Task: estimate the r2SCAN+rVV10 result for H3O7PU [P2_1/c].
Answer: V/N 13 Å3/atom

Task: estimate the GGA-PBE result for perovskite CsCaH3 [Pm-3m].
Answer: V/N 20 Å3/atom

Q: What does r²SCAN give for BCo3Mn [Pm-3m]?
A: The V/N is 11 Å3/atom.

Q: What does r²SCAN give for GaAl3N4 [Pmn21]?
A: The V/N is 11 Å3/atom.

Task: estimate the r²SCAN result for F4K2Pd [I4/mmm].
Answer: V/N 17 Å3/atom

Task: estimate the r2SCAN+U result for KO6ScTi2 [Pc].
Answer: V/N 11 Å3/atom

Task: estimate the r²SCAN result for Ag2BaTe2 [Pnma].
Answer: V/N 30 Å3/atom

Q: What does r²SCAN give for F8RhSr [P-1]?
A: The V/N is 15 Å3/atom.

Task: estimate the r²SCAN result for ordered Rb0.5Li0.5Sn [Fd-3m].
Answer: V/N 36 Å3/atom

Task: estimate the r²SCAN result for AgC2Cs3N2 [P-3m1].
Answer: V/N 30 Å3/atom

Q: What does r²SCAN give for BaPd2P2 [P4/mmm]?
A: The V/N is 21 Å3/atom.

Q: What does r²SCAN give for BaGe2P2 [I41/amd]?
A: The V/N is 25 Å3/atom.
In experiments on BaGe2P2 (P42mc), the volume is 24.66 Å³/atom (diffraction).

Q: What does r²SCAN give for PmRhBi [Pnma]?
A: The V/N is 23 Å3/atom.

Q: What does r²SCAN give for AgPbSr [P6_3/mmc]?
A: The V/N is 29 Å3/atom.

Q: What does r²SCAN give for F4FeLi [C2]?
A: The V/N is 10 Å3/atom.

Task: estimate the r2SCAN+rVV10 result for Ac6I10Ni [P-1].
Answer: V/N 45 Å3/atom

Q: What does GGA-PBEsol give for ScTe2Ti [P-3m1]?
A: The V/N is 22 Å3/atom.

Task: estimate the r²SCAN result for In2LiO6Sb [Pmn2_1].
Answer: V/N 12 Å3/atom

Task: estimate the r2SCAN+rVV10 result for ClOPtTh2 [P-3m1].
Answer: V/N 24 Å3/atom

Q: What does r²SCAN give for ordered FeGa0.5Al0.5 [I4/mmm]?
A: The V/N is 13 Å3/atom.

Task: estimate the r2SCAN+U result for Zn2Mn3O8 [R-3m].
Answer: V/N 10 Å3/atom

Q: What does HSE give for ILuO4 [C2/m]?
A: The V/N is 15 Å3/atom.

Q: What does r²SCAN give for cubic perovskite BaGeO3?
A: The V/N is 12 Å3/atom.

Task: estimate the r2SCAN+U result for F11Fe2Rb7 [I4/mmm].
Answer: V/N 19 Å3/atom

Task: estimate the GGA-PBE result for Cl2CrO2 [Fmm2].
Answer: V/N 33 Å3/atom

Q: What does r²SCAN give for AuNTi2 [P6_3/mmc]?
A: The V/N is 13 Å3/atom.

Q: What does r2SCAN+rVV10 give for AuBi2K5 [I4/mcm]?
A: The V/N is 38 Å3/atom.

Task: estimate the GGA-PBE result for LiRh2Sc [Fm-3m].
Answer: V/N 15 Å3/atom

Q: What does r²SCAN give for BaLaNiO4 [I4mm]?
A: The V/N is 14 Å3/atom.

Task: estimate the r2SCAN+U result for Mn3WO6 [R-3].
Answer: V/N 12 Å3/atom
When it is measured, the volume is 11.96 Å³/atom (diffraction).

Q: What does r²SCAN give for In2Mn2O7 [Fd-3m]?
A: The V/N is 10 Å3/atom.

Task: estimate the r2SCAN+D4 result for AlCl2I [C2/m].
Answer: V/N 35 Å3/atom